{"formula": "indium aluminum oxide InAlO3", "sg": "R3m, #160", "xc": "PBEsol+D3(BJ)", "remark": "doubtful", "hole mass (harmonic mean over directions) [m_e]": 1.482}
{"formula": "MgSiO3 post-perovskite", "sg": "Cmcm", "case": "-1% uniaxial strain along [010]", "xc": "WC", "volume [Å³/atom]": 8.2, "measured": "unstrained MgSiO3 (Pbca): volume = 10.40 Å³/atom (diffraction)"}
{"formula": "Li2Ca2SbBi", "sg": "P-6m2", "xc": "optB88-vdW", "shear modulus (Hill average) [GPa]": 29.87, "Young's modulus (Hill average) [GPa]": 70.33, "elastic constant C11 [GPa]": 86.87, "elastic constant C12 [GPa]": 17.16, "elastic constant C13 [GPa]": 19.93}
{"formula": "La2MgZnN", "sg": "P4/mmm", "xc": "v2-sregTM", "density of states within about 0.4 eV of the Fermi level [states/eV per atom]": 0.677}
{"formula": "zircon-type O4ScV", "case": "P = 6 GPa", "xc": "HSE06", "calculated band gap [eV]": 4.30, "measured": "O4ScV (I41/amd) at ambient pressure: optical gap = 3.49 eV (77 K, lowest band of the luminescence excitation spectrum)"}
{"formula": "intermetallic CaYIr4", "sg": "F-43m, #216", "xc": "PET-OMat-S (machine-learned potential)", "bulk modulus [GPa]": 178}
{"formula": "TiNiAl", "sg": "P63/mmc", "xc": "HSE06", "energy of formation [eV/atom]": -0.51}
{"formula": "calcium magnesium phosphide CaMg2P2", "sg": "P-3m1, #164", "xc": "GGA-PBEsol", "hole mass (harmonic mean over directions) [m_e]": 0.328, "shear modulus (Hill average) [GPa]": 43.52, "Young's modulus (Hill average) [GPa]": 105.2, "elastic constant C11 [GPa]": 122.3, "elastic constant C12 [GPa]": 40.74, "elastic constant C13 [GPa]": 30.50}